Computed values

hexagonal titanium monophosphide (TiP) (No. 194) by DFT (PBEsol) -> ρ_ph(300 K) in the ab plane 36.45 μΩ cm, phonon-limited electrical resistivity ρ_c at room temperature 20.98 μΩ cm, average distance an electron travels between collisions at room temperature 4.167 nm
Nb3ZrN4 (P-6m2), on the lattice of Hf3ZrN4 by DFT (PBEsol) -> ρ_ph(300 K) in the ab plane 35.85 μΩ cm, phonon-limited electrical resistivity ρ_c at room temperature 171.6 μΩ cm, λ_e-ph 0.471, average distance an electron travels between collisions at room temperature 4.620 nm
trigonal Ag3 Ga1 (No. 164) by DFT (PBEsol) (remark: doubtful) -> ρ_ph(300 K) in the ab plane 5.958 μΩ cm
tetragonal C1 Hf1 N1 Ta1 (No. 123) by DFT (PBEsol) -> ρ_ph(300 K) in the ab plane 15.22 μΩ cm, phonon-limited electrical resistivity ρ_c at room temperature 15.30 μΩ cm, λ_e-ph 0.759, average distance an electron travels between collisions at room temperature 4.958 nm
AlB2-type scandium diboride by DFT (r2SCAN) -> ρ_ph(300 K) in the ab plane 8.464 μΩ cm, phonon-limited electrical resistivity ρ_c at room temperature 9.411 μΩ cm, λ_e-ph 0.319, average distance an electron travels between collisions at room temperature 13.44 nm [experiment: resistivity 55 μΩ cm (293 K, approximate, read from a figure), resistivity 55 μΩ cm]
tetragonal Cu3 Ni1 (No. 123) by DFT (PBEsol) -> ρ_ph(300 K) in the ab plane 3.071 μΩ cm, phonon-limited electrical resistivity ρ_c at room temperature 2.954 μΩ cm, λ_e-ph 0.137, average distance an electron travels between collisions at room temperature 26.16 nm [experiment: Cu0.75Ni0.25 (alloy, Fm-3m): resistivity 30.6 μΩ cm (polycrystal, 293 K, annealed, nominal composition)]
titanium mononitride (TiN), +3.6% [001] uniaxial strain, lateral dimensions fixed by DFT (PBEsol) -> ρ_ph(300 K) in the ab plane 15.88 μΩ cm, phonon-limited electrical resistivity ρ_c at room temperature 26.10 μΩ cm, λ_e-ph 0.816, average distance an electron travels between collisions at room temperature 3.480 nm [experiment: unstrained TiN (Fm-3m): resistivity 21.7 μΩ cm (bulk); unstrained TiN (rock-salt, Fm-3m): resistivity 25 μΩ cm]
tungsten (W), biaxially strained by +1% in the (111) plane by DFT (r2SCAN) -> ρ_ph(300 K) in the ab plane 5.409 μΩ cm, phonon-limited electrical resistivity ρ_c at room temperature 5.217 μΩ cm, λ_e-ph 0.261, average distance an electron travels between collisions at room temperature 18.77 nm [experiment: unstrained W (Im-3m): resistivity 5.3 μΩ cm, resistivity 5.6 μΩ cm (bulk), electron–phonon coupling constant 0.28 (empirical, from tunnelling, Tc and specific heat)]
iridium (Ir), biaxially strained by -1.5% in the (001) plane by DFT (r2SCAN) -> ρ_ph(300 K) in the ab plane 4.401 μΩ cm, phonon-limited electrical resistivity ρ_c at room temperature 4.229 μΩ cm, λ_e-ph 0.412, average distance an electron travels between collisions at room temperature 9.118 nm [experiment: unstrained Ir (Fm-3m): resistivity 5.3 μΩ cm (293 K), resistivity 5.3 μΩ cm (298 K, near room temperature), electron–phonon coupling constant 0.34 (by McMillan's formula, inverted McMillan formula from Tc and the Debye temperature)]
kotulskite (PdTe) (P63/mmc), +1.5% biaxial strain in the (0001) plane, other dimensions held by DFT (PBEsol) -> ρ_ph(300 K) in the ab plane 26.33 μΩ cm, phonon-limited electrical resistivity ρ_c at room temperature 18.52 μΩ cm, λ_e-ph 0.675, average distance an electron travels between collisions at room temperature 5.190 nm [experiment: unstrained PdTe (NiAs-type hexagonal, P63/mmc): resistivity 61.7 μΩ cm (single crystal, 300 K, four-probe resistivity); unstrained PdTe (P63/mmc): electron–phonon coupling constant 0.7 (polycrystal, by McMillan's formula, McMillan formula from Tc and a Debye temperature of 200 K)]
tetragonal Al3 Ni1 Pt1 Rh1 (No. 99) by DFT (r2SCAN) -> ρ_ph(300 K) in the ab plane 12.97 μΩ cm, phonon-limited electrical resistivity ρ_c at room temperature 12.98 μΩ cm, λ_e-ph 0.476, average distance an electron travels between collisions at room temperature 16.05 nm
L10 PtZn by DFT (r2SCAN) -> ρ_ph(300 K) in the ab plane 3.699 μΩ cm, phonon-limited electrical resistivity ρ_c at room temperature 2.493 μΩ cm, λ_e-ph 0.160, average distance an electron travels between collisions at room temperature 36.39 nm
hexagonal Ca1 Pt5 (No. 191) by DFT (PBEsol) -> ρ_ph(300 K) in the ab plane 20.59 μΩ cm, phonon-limited electrical resistivity ρ_c at room temperature 13.46 μΩ cm, λ_e-ph 0.367, average distance an electron travels between collisions at room temperature 7.365 nm
Mo (Im-3m), -1.6% biaxial strain in the (001) plane by DFT (PBEsol) -> ρ_ph(300 K) in the ab plane 5.027 μΩ cm, phonon-limited electrical resistivity ρ_c at room temperature 5.087 μΩ cm, λ_e-ph 0.429, average distance an electron travels between collisions at room temperature 12.86 nm [experiment: unstrained Mo (Im-3m): resistivity 5.03 μΩ cm (273 K, ideal part, residual resistivity excluded); unstrained Mo (bcc, Im-3m): resistivity 5 μΩ cm (298 K), electron–phonon coupling constant 0.41 (by McMillan's formula, from McMillan equation with mu* = 0.13)]
hcp zinc (No. 194) by DFT (r2SCAN) -> ρ_ph(300 K) in the ab plane 5.862 μΩ cm, phonon-limited electrical resistivity ρ_c at room temperature 7.064 μΩ cm, λ_e-ph 0.453, average distance an electron travels between collisions at room temperature 16.22 nm [experiment: resistivity 5.9 μΩ cm (hexagonal, single crystal, in the basal plane, 298 K), resistivity 6 μΩ cm (along c, heading says room temperature, text says near 0 C), electron–phonon coupling constant 0.38 (by McMillan's formula, from measured Tc with mu* = 0.13)]
hcp Re (P63/mmc), at 10 GPa by DFT (PBEsol) -> ρ_ph(300 K) in the ab plane 12.35 μΩ cm, phonon-limited electrical resistivity ρ_c at room temperature 8.676 μΩ cm, λ_e-ph 0.621, average distance an electron travels between collisions at room temperature 6.152 nm [experiment: Re (P63/mmc) at ambient pressure: resistivity 17.5 μΩ cm (single crystal, in the basal plane, 275 K), electron–phonon coupling constant 0.46 (by McMillan's formula); Re (hcp, P63/mmc) at ambient pressure: resistivity 17.63 μΩ cm (single crystal, along c, 300 K)]